At the AM05 level, tetragonal Zr2PtRu3Si4 (space group P-4m2, tetragonal) shows an energy of formation of -0.78 eV/atom.
At the BEEF-vdW level, orthorhombic Ti5CrMn6 (space group Immm, orthorhombic) (-1.5% [010] uniaxial strain) shows a density of states within about 0.4 eV of the Fermi level of 0.977 states/eV per atom.
According to r²SCAN, Sr2Te3 (space group P-1) (on the lattice of Sr2Se3) has a mean electron mass of 0.14 m_e.
According to r2SCAN+SOC, In4SeS (space group Amm2) (+1.5% biaxial strain in the (001) plane) has a density of states within about 0.2 eV of the Fermi level of 0.208 states/eV per atom.
According to evGW0@r2SCAN, Cd2Zn6SeSTe6 (space group Cm) has a calculated smallest direct gap of 1.914 eV.
According to DD-r2SCANH, trigonal NaScW2O8 (space group P-3m1, trigonal) has an onset of strong absorption (10 per μm) of 7.579 eV, a reflectance at 589 nm of 7.635 %, a refractive index at 589 nm of 1.764, an extinction coefficient at 589 nm of 0.000, a refractive index at 193 nm of 2.078 and an extinction coefficient at 193 nm of 0.000.
At the PBEsol+DMFT level, rhombohedral SrBiFeZrO6 (space group R3, rhombohedral) (remark: not the ground state) shows a largest lasting moment of a d shell in the paramagnet of 4.713 μB and a largest instantaneous moment of a d shell of 4.740 μB.
According to MACE-MPA-0+D3(BJ) (machine-learned potential), tetragonal ScHf2NbO8 (space group I-4m2, tetragonal) has a volume of 13.1 Å³/atom.
At the DD-RSH-CAM level, rhombohedral CsCuF6 (space group R-3, rhombohedral) (remark: doubtful: the cell may not be fully relaxed) shows a calculated smallest direct gap of 6.167 eV.
At the PBEsol level, orthorhombic Ag2Se3 (space group Fdd2, orthorhombic) shows a shear modulus (Hill average) of 10.34 GPa, a Young's modulus (Hill average) of 28.63 GPa, a Poisson's ratio (Hill average) of 0.384, a longitudinal speed of sound in a polycrystal of 2.955 km/s, a transverse speed of sound in a polycrystal of 1.283 km/s and an elastic Debye temperature of 149.7 K.
According to PBEsol, hexagonal La3RuGa2Zn3 (space group P-62m, hexagonal) has a volume of 21.0 Å³/atom.
According to PBEsol, trigonal MgZnMo2P4 (space group P-3m1, trigonal) has a volume of 15.6 Å³/atom.
At the r²SCAN level, cubic PuMg2 (space group Fd-3m, cubic) (remark: doubtful; without LO-TO splitting) shows a top optical phonon of 331 cm-1.
At the OFR2 level, orthorhombic FePt6Pd (space group Pmm2, orthorhombic) shows a net moment of 0.57 μB/atom.
At the PET-MAD-S 1.6 (machine-learned potential) level, BeZn3Se2Te2 (space group Pmm2) shows a lowest optical phonon at the zone centre (negative if imaginary) of 54.21 cm⁻¹.
At the PBEsol level, orthorhombic V2Rh3 (space group Immm, orthorhombic) shows an energy of formation of -0.35 eV/atom.
At the PET-OMat-S (machine-learned potential) level, cubic Cu4P6N12O (space group I-43m, cubic) shows a longitudinal speed of sound in a polycrystal of 7.342 km/s, a transverse speed of sound in a polycrystal of 3.686 km/s and an elastic Debye temperature of 548.9 K.
At the HSE06 level, PbZrO3 (space group Pbam) (+2% biaxial strain in the (001) plane) shows a longest distance from Zr to its first shell of neighbours of 2.322 Å and a strain normal to the (001) plane of -1.240 %.
At the MACE-MPA-0 (machine-learned potential) level, triclinic MgGeSbAs (space group P1, triclinic) shows a transverse speed of sound in a polycrystal of 1.478 km/s and an elastic Debye temperature of 162.3 K.
According to rev-vdW-DF2, trigonal Ti2SnSe6 (space group P-31m, trigonal) (shear strain of +1.2% between the [11-20] and [1-100] directions) has a calculated band gap of 0.00 eV.
At the SCAN+rVV10 level, cubic Co7Ge (space group Fm-3m, cubic) shows a net moment of 1.39 μB/atom.
According to r²SCAN, hexagonal ZrCo6P4 (space group P-6m2, hexagonal) (+2.4% biaxial strain parallel to (10-10), zero out-of-plane strain) has a density of states within about 0.4 eV of the Fermi level of 0.693 states/eV per atom, an energy relative to the unstrained cell of 20.67 meV/atom and a mean in-plane stress, positive in tension of 11.69 GPa.
At the r2SCAN+D3(BJ) level, monoclinic C12H8AuN5O3 (space group C2, monoclinic) ((001) in-plane biaxial strain of -0.75%) shows an energy relative to the unstrained cell of 0.193 meV/atom and a mean in-plane stress, positive in tension of -0.299 GPa.
At the PBEsol level, L12 HfPt3 shows a volume of 15.8 Å³/atom. As measured, HfPt3 (P63/mmc) has a volume of 15.83 Å³/atom (diffraction).
At the PBEsol level, tetragonal CaTiN2 (space group I-42d, tetragonal) shows a density of 3.435 g/cm³, a mean distance to the nearest neighbour of 2.034 Å, a lattice constant a of 5.359 Å, a lattice constant c of 7.809 Å and a mean distance from the Ca site to its 4 nearest neighbours of 2.387 Å.
At the PBEsol level, K2NiF4-type calcium orthogermanate ((100) in-plane biaxial strain of -0.75%) shows a mean electron mass of 0.44 m_e.
At the HSE06 level, tetragonal Cs2CrClBr5 (space group I4mm, tetragonal) (+2.4% biaxial strain parallel to (001), zero out-of-plane strain) shows a largest spin moment on one atom of 3.036 μB.
According to HSE06, chalcopyrite copper indium telluride ((001) in-plane biaxial strain of -2%) has a calculated band gap of 1.01 eV. Experiment gives unstrained CuInTe2 (I-42d) a band gap of 1.0 eV.
At the PBEsol level, AlMnSb2O8 (space group Cmmm) (on the lattice of CrMnSb2O8) shows a density of states within about 0.4 eV of the Fermi level of 0.189 states/eV per atom, a spin polarisation near the Fermi level of 75.57 % and a largest spin moment on one atom of 3.569 μB.
According to PBEsol, monoclinic BeSb2 (space group P21/c, monoclinic) (at a pressure of 5 GPa) has a hole mass (harmonic mean over directions) of 0.246 m_e.
At the PBEsol level, GdVO4 (space group I41/amd) shows a calculated band gap of 2.88 eV.
According to HSE06, monoclinic IrNiAg3Ru2 (space group Cm, monoclinic) has a density of states within about 0.2 eV of the Fermi level of 0.366 states/eV per atom, a spin polarisation near the Fermi level of -11.54 % and a largest spin moment on one atom of 2.086 μB.